{"formula": "LiAlS2", "sg": "R3m", "case": "on the lattice of LiAlSe2", "xc": "PET-OMat-S (machine-learned potential)", "lowest optical phonon at the zone centre (negative if imaginary) [cm⁻¹]": 99.93}
{"formula": "B2 YRh", "sg": "Pm-3m", "case": "-2.25% uniaxial strain along [001], other dimensions held", "xc": "PET-OMAD-S (machine-learned potential)", "lowest optical phonon at the zone centre (negative if imaginary) [cm⁻¹]": 153.7}
{"formula": "Nb₂AlCN₂", "sg": "I4mm, tetragonal", "xc": "SevenNet-l3i5 (machine-learned potential)", "lowest optical phonon at the zone centre (negative if imaginary) [cm⁻¹]": 71.89}
{"formula": "WMoO6", "sg": "P4/nmm", "xc": "PET-MAD-S 1.6 (machine-learned potential)", "lowest optical phonon at the zone centre (negative if imaginary) [cm⁻¹]": -168.5}
{"formula": "InAlPAs", "sg": "P3m1", "case": "+1% biaxial strain in the (0001) plane", "xc": "RPBE", "lowest optical phonon at the zone centre (negative if imaginary) [cm⁻¹]": 63.05}
{"formula": "LaIn₃", "sg": "Pm3̄m, cubic", "xc": "PET-OMat-S (machine-learned potential)", "lowest optical phonon at the zone centre (negative if imaginary) [cm⁻¹]": 68.30}
{"formula": "InAlPSb", "sg": "Pmm2, orthorhombic", "case": "under uniaxial strain of +2.4% in the [001] direction", "xc": "r2SCAN meta-GGA", "lowest optical phonon at the zone centre (negative if imaginary) [cm⁻¹]": 69.54}
{"formula": "In₆N₅P", "sg": "P3m1, trigonal", "xc": "DFT (PBEsol)", "lowest optical phonon at the zone centre (negative if imaginary) [cm⁻¹]": 33.11}
{"formula": "Na₂InSn", "sg": "P6₃/mmc, hexagonal", "xc": "MACE-MPA-0 (machine-learned potential)", "lowest optical phonon at the zone centre (negative if imaginary) [cm⁻¹]": -39.57}
{"formula": "Al₄As₃P", "sg": "P4̄3m, cubic", "xc": "DFT-LDA", "lowest optical phonon at the zone centre (negative if imaginary) [cm⁻¹]": 98.65}
{"formula": "InGaSe₂", "sg": "P3̄m1, trigonal", "xc": "DFT-LDA", "lowest optical phonon at the zone centre (negative if imaginary) [cm⁻¹]": 18.49}
{"formula": "PtGe₂Te₃", "sg": "Immm, orthorhombic", "xc": "PET-OMat-S (machine-learned potential)", "lowest optical phonon at the zone centre (negative if imaginary) [cm⁻¹]": -52.23}
{"formula": "Ga2AlP2As", "sg": "P3m1", "xc": "MACE-MPA-0 (machine-learned potential)", "lowest optical phonon at the zone centre (negative if imaginary) [cm⁻¹]": 66.43}
{"formula": "InAl₃N₄", "sg": "P3m1, trigonal", "case": "under uniaxial strain of -3.6% in the [0001] direction", "xc": "DFT (PBEsol)", "lowest optical phonon at the zone centre (negative if imaginary) [cm⁻¹]": 94.52}
{"formula": "Co₂PtPdNi₄", "sg": "Pmmm, orthorhombic", "xc": "EAM (force field)", "lowest optical phonon at the zone centre (negative if imaginary) [cm⁻¹]": 101.1}
{"formula": "Na₂MgSn", "sg": "P6₃/mmc, hexagonal", "case": "under uniaxial strain of +2% in the [0001] direction", "xc": "WC", "lowest optical phonon at the zone centre (negative if imaginary) [cm⁻¹]": 54.94}
{"formula": "Ge3N4", "sg": "P31c", "xc": "r2SCAN meta-GGA", "lowest optical phonon at the zone centre (negative if imaginary) [cm⁻¹]": 117.8, "mean electronic relative permittivity": 4.784, "long-wavelength refractive index (mean over directions)": 2.187, "birefringence (extraordinary less ordinary index)": -0.011, "experiment": "Ge3N4 (Fd-3m): refractive index = 2.4 (Brillouin scattering combined with laser ultrasonics)"}
{"formula": "HfZr₃Se₈", "sg": "P3̄m1, trigonal", "case": "(0001) plane strained biaxially by -0.8%", "xc": "GFN1-xTB (tight binding)", "remark": "doubtful: it relaxed to a cell whose proportions differ from the given one's by over 8%", "lowest optical phonon at the zone centre (negative if imaginary) [cm⁻¹]": 39.61}
{"formula": "kalininite (zinc thiochromite)", "case": "under uniaxial strain of -0.5% in the [001] direction", "xc": "PET-OMat-S (machine-learned potential)", "lowest optical phonon at the zone centre (negative if imaginary) [cm⁻¹]": 114.8}
{"formula": "hexagonal close-packed elemental magnesium", "case": "(101̄0) plane strained biaxially by -1.5%", "xc": "r2SCAN meta-GGA", "lowest optical phonon at the zone centre (negative if imaginary) [cm⁻¹]": 139.9}
{"formula": "CeFeCoGe₂", "sg": "I4̄m2, tetragonal", "xc": "PET-OMat-S (machine-learned potential)", "lowest optical phonon at the zone centre (negative if imaginary) [cm⁻¹]": 103.7}
{"formula": "Al4NP2As", "sg": "R3m", "xc": "GFN1-xTB (tight binding)", "lowest optical phonon at the zone centre (negative if imaginary) [cm⁻¹]": 45.76}
{"formula": "wurtzite SiGe", "case": "under uniaxial strain of +2.4% in the [112̄0] direction", "xc": "Tersoff (force field)", "lowest optical phonon at the zone centre (negative if imaginary) [cm⁻¹]": 123.0}
{"formula": "HfZrO₄ (hafnium zirconate)", "sg": "R3̄m, rhombohedral", "case": "3 GPa", "xc": "MACE-MPA-0 (machine-learned potential)", "lowest optical phonon at the zone centre (negative if imaginary) [cm⁻¹]": 96.44}